Crystal, Space group, System, Functional, Calculated direct band gap [eV], expt.
cubic GaP, -, pressure: 0.5 GPa, PBEsol, 1.867, "GaP (F-43m) at ambient pressure: smallest direct gap = 2.78 eV (298 K, at zone centre)"
rhombohedral rubidium lanthanum sulfide RbLaS2, "R-3m, rhombohedral", -, LAK, 3.345, -
wurtzite BP, P63mc, "-3.6% biaxial strain in the (11-20) plane, other dimensions held", HSE06, 3.182, "BP (F-43m): smallest direct gap = 4.25 eV (film, photo- and electroreflectance)"
trigonal calcium magnesium arsenide CaMg2As2, "P-3m1, trigonal", pressure: 1 GPa, AM05, 1.666, -
cubic magnesium oxide MgO, "Fm-3m, cubic", -, GW (G₀W₀@PBE), 7.217, band gap = 7.8 eV (direct)
GaAlN2, Pmc21, -, HSE06@PBE, 4.360, -
O3-NaScO2, -, (0001)-plane biaxial strain: +1%, PW91, 4.583, -
NaCl-type CaS, -, -, r²SCAN, 3.648, "smallest direct gap = 5.34 eV (NaCl type, single crystal, 2 K, direct gap at X point)"